First-principles data

L10 NiFe in P4/mmm, -2% biaxial strain in the (001) plane by GGA-PBEsol → lattice parameter a 2.423 Å, unit cell dimension c 3.594 Å, density ρ 9.011 g/cm3, average nearest-neighbor distance 2.423 Å, shortest Fe nearest-neighbour distance 2.423 Å, longest Fe bond length in the first coordination shell 2.483 Å; vs measured: unstrained NiFe (P4/mmm): a = 2.533, c = 3.582 Å (diffraction); unstrained NiFe (tetrataenite, P4/mmm): density 8.275 g/cm³ (calculated from cell)
orthorhombic barium aluminum arsenide (Ba₃AlAs₃) in Cmce, no. 64 by GGA-PBEsol → average electron effective mass 0.63 m_e
Gd2Ni3Ge5 in Ibam by PBE+U → largest single-site spin moment (m_max) 6.910 μ_B
cubic ordered Sn₀.₇₅Si₀.₂₅C in P-43m, no. 215, +1% biaxial strain in the (001) plane, other dimensions held by HSE06@PBE → theoretical bandgap energy 2.33 eV
hexagonal lead silicide (Pb₃Si) in P6₃mc, no. 186 by GGA-PBE → elastic constant C33 47.50 GPa, elastic constant C44 9.15 GPa, ν_VRH 0.362, v_L (polycrystal) 2.446 km/s, S-wave velocity of the polycrystalline material 1.136 km/s, Debye characteristic temperature from elastic data 113.5 K
orthorhombic barium manganese lead antimonide (BaMnPbSb) in Imm2, no. 44 by vdW-DF-cx (remark: doubtful: it includes the strain energy of another functional's geometry) → formation energy -0.27 eV per atom
monoclinic scandium indium nitride (Sc₅InN₆) in C2/m, no. 12 by GGA-PBE → average electron effective mass 0.42 m_e
Cd4HfSnO8 in P2/m, at 7.5 GPa by TPSS → average electron effective mass 0.20 m_e
tetragonal potassium yttrium hafnium oxide (KYHf₂O₆) in P4/mmm, no. 123 by GGA-PBEsol → formation energy -3.29 eV per atom
rhombohedral gallium iron oxide (GaFe₃O₆) in R3, no. 146 by revPBE → theoretical bandgap energy 0.50 eV
monoclinic lead germanide (Pb₃Ge₅) in Cm, no. 8 by GGA-PBEsol → formation energy 0.26 eV per atom
monoclinic ordered ScIn₀.₅Ga₀.₅O₃ in Cm, no. 8, -1.2% biaxial strain in the (001) plane by GGA-PBEsol → V/N 11.7 Å^3/atom
monoclinic tungsten hafnium tin selenide (W₂HfSnSe₈) in C2/m, no. 12 by PET-MAD-S 1.6 (machine-learned potential) (remark: without LO-TO splitting) → ω_max(Γ) 251 cm⁻¹
delta-VN by GGA-PBE → elastic constant C44 129.9 GPa, ν_VRH 0.281, v_L (polycrystal) 9.308 km/s, S-wave velocity of the polycrystalline material 5.138 km/s, Debye characteristic temperature from elastic data 828.3 K; vs measured: Debye temperature 527 K (NaCl type, 298 K, diffraction, X-ray Debye-Waller factors); VN (Fm-3m): C44 133 GPa (film, line-focus acoustic microscopy), Poisson's ratio 0.256 (film, VRH average of measured elastic constants)
W in Im-3m by revPBE → elastic constant C44 143.8 GPa, ν_VRH 0.287, v_L (polycrystal) 5.134 km/s, S-wave velocity of the polycrystalline material 2.808 km/s, Debye characteristic temperature from elastic data 368.0 K; vs measured: C44 151 GPa (bcc, single crystal, 298 K), Poisson's ratio 0.27 (298 K, typical handbook value, wrought metal), longitudinal speed of sound 5.15 km/s, transverse speed of sound 2.89 km/s (polycrystal, 295 K), Debye temperature 315 K (average value)
Bi₂SeTe₂, sheet, -2% uniaxial strain in its plane, at right angles to a shortest lattice vector by r²SCAN (remark: doubtful) → electron affinity (EA) 4.79 eV